Q: What does self-consistent phonons (a learned potential corrected by r2SCAN, on DFT's structure as the potential relaxed it when warm) give for tetragonal Pb2OF2 (space group P4_2/nmc)?
A: The volume at 300 K by SCPH in a potential corrected to r2SCAN is 19.68 Å³ per atom and the anharmonicity σ at 300 K by SCPH in a potential corrected to r2SCAN is 0.34.
Experimentally, it has a volume of 19.02 Å³/atom (diffraction).

Q: What does self-consistent phonons (a learned potential corrected by r2SCAN+rVV10, on DFT's structure as the potential relaxed it when warm) give for rhombohedral NaScTe2 (space group R-3m)?
A: The volume at 300 K by SCPH in a potential corrected to r2SCAN is 28.94 Å³ per atom and the anharmonicity σ at 300 K by SCPH in a potential corrected to r2SCAN+rVV10 is 0.24.

Q: What does self-consistent phonons (a learned potential corrected by r2SCAN, on DFT's structure as the potential relaxed it when warm) give for BaSmCuS3 (space group Cmcm)?
A: The volume at 300 K by SCPH in a potential corrected to r2SCAN is 24.27 Å³ per atom, the anharmonicity σ at 300 K by SCPH in a potential corrected to r2SCAN is 0.27 and the anharmonicity σ, without zero-point motion, at 300 K by SCPH in a potential corrected to r2SCAN is 0.27.